Computed values

| Formula | Space group | System | Method | Remark | Result | experiment |
|---|---|---|---|---|---|---|
| Li2ScTa | Pmm2, No. 25 | +1.5% [100] uniaxial strain, lateral dimensions fixed | GGA-PBEsol | doubtful: the average over energy may be far from the value at the Fermi level itself, and can even change the other way | average DOS within approximately ±0.2 eV of the Fermi level 0.824 states/eV per atom | - |
| AsClV | Amm2, No. 38 | (100)-plane biaxial strain: -4.5%, cell clamped out of plane | PBE+D3(BJ) | doubtful: the cell may not be fully relaxed | magnetic moment 0.00 μB/atom | - |
| ZrSnS3Se | P3m1 | - | LDA | doubtful: the gap is so narrow that the bands may be inverted | average electron effective mass 0.42 m_0 | - |
| C2SiTa | P3m1, No. 156 | - | SevenNet-0 (machine-learned potential) | - | lowest Γ-point phonon frequency excluding acoustic modes (imaginary reported as negative) 46.91 cm-1 | - |
| AsCaCdI | Pmm2, No. 25 | at 1 GPa | GGA-PBE | - | average electron effective mass 0.22 m_0 | - |
| RuSi2Zr | Pmn21, No. 31 | - | r²SCAN+rVV10 | doubtful: it includes the strain energy of another functional's geometry | formation energy from the elements -0.72 eV atom⁻¹ | - |
| As3B5GaN3 | P-6m2, No. 187 | - | rev-vdW-DF2 | - | mean atomic volume 13.9 A^3/atom | - |
| α-cristobalite GeO2 | P41212, No. 92 | - | HSEsol | - | calculated band gap 4.88 eV | GeO2 (rutile, P42/mnm): band gap 4.68 eV |
| Hf3TiS3Se5 | P3m1 | - | PBE+D3(BJ) | - | average DOS within approximately ±0.4 eV of the Fermi level 0.143 states/eV per atom | - |
| ordered W0.75Mo0.25Si2 | Immm, No. 71 | - | GGA-PBEsol | - | length of lattice vector a 4.527 angstrom; b lattice parameter 7.820 angstrom; lattice constant c 9.055 angstrom; volumetric mass density 9.035 g/cm³; average distance from each atom to its closest neighbor 2.593 angstrom | - |
| Al2O5Zr | Cmcm, No. 63 | ε_biax = +1% in the (001) plane | LAK | - | average electron effective mass 1.43 m_0 | - |
| HfSSe | - | sheet, +2.25% biaxial strain in its plane | GGA-PBE | - | average electron effective mass 0.44 m_0 | - |
| F9Mn4O3 | C2, No. 5 | - | PBE+U | - | formation energy from the elements -2.30 eV atom⁻¹ | - |
| Ru2TaTi | P4/mmm, No. 123 | - | GGA-PBE | - | ⟨v_F⟩ 3.157 10⁵ m/s | - |
| WO3 | P4/nmm | -3% biaxial strain in the (001) plane, other dimensions held | GGA-PBEsol | doubtful | directionally averaged hole effective mass (harmonic mean) 1.556 m_0; ΔE vs. the undeformed cell 45.84 meV atom⁻¹ | - |
| Cl2GeLa2 | R-3m, No. 166 | - | rev-vdW-DF2 | doubtful | directionally averaged hole effective mass (harmonic mean) 0.821 m_0 | - |
| Ca2CuO3 | Immm, No. 71 | - | GGA-PBEsol | - | length of lattice vector a 3.236 angstrom; b lattice parameter 3.781 angstrom; lattice constant c 12.04 angstrom; volumetric mass density 4.323 g/cm³; average distance from each atom to its closest neighbor 2.038 angstrom | a = 3.259, b = 3.779, c = 12.239 Å (diffraction, on the paper's own axes), density 4.28 g/cm³ (single crystal, directly measured density) |
| CaLiP | P-62m, No. 189 | (0001)-plane biaxial strain: +2%, cell clamped out of plane | GGA-PBEsol | without LO-TO splitting | highest Γ-point phonon frequency 380 cm-1 | - |
| SnSiO4 | Cmmm | +0.75% biaxial strain in the (001) plane | LDA | - | calculated smallest direct gap 1.603 eV | - |
| MnFePdNi | P4mm | - | GGA-PBE | - | magnetic moment 1.88 μB/atom | - |
| wurtzite AlN | P63mc | - | GW (G0W0 from PBE) | - | calculated band gap 5.99 eV | band gap 6.2 eV (adamantine, 300 K) |
| SrFe2As4 | Fddd | - | GGA-PBE | - | largest atomic spin magnetic moment 0.000 Bohr magnetons | - |
| alpha-CuInSe2 | - | ε_biax = +3% in the (001) plane | SevenNet-l3i5 (machine-learned potential) | - | ΔE vs. the undeformed cell 7.541 meV atom⁻¹; average in-plane stress (tensile positive) 1.550 GPa | - |
| α-quartz SiO2 | P3221 | +1.5% uniaxial strain along [0001] | BKS (force field) | - | ΔE vs. the undeformed cell 0.902 meV atom⁻¹; longitudinal stress in uniaxial tension (+) or compression (−) 1.500 GPa | - |